AgF2 (space group #92) was studied in HSE06 hybrid DFT, where its computed smallest valence-to-conduction band separation at the same k-point equals 2.61 eV. In the lab, AgF2 (alpha-AgF2, Pbca) shows a band gap of 2.2 eV (ceramic, spectroscopic ellipsometry).
Within G₀W₀@HSE06 with spin-orbit coupling, Na2HgGe (space group #194) (start: HSE06) is found to have an energy margin of the class assignment at the G0W0 level of 0.33 eV.
Hf2GeO6 (space group #19) was studied in r2SCAN+U, where its magnetic moment per atom equals 0.00 μB per atom.
Within AFQMC on cohesion (against r2SCAN+rVV10), β-SnSe is found to have a ΔE_coh (AFQMC − DFT) of -0.05 eV atom⁻¹.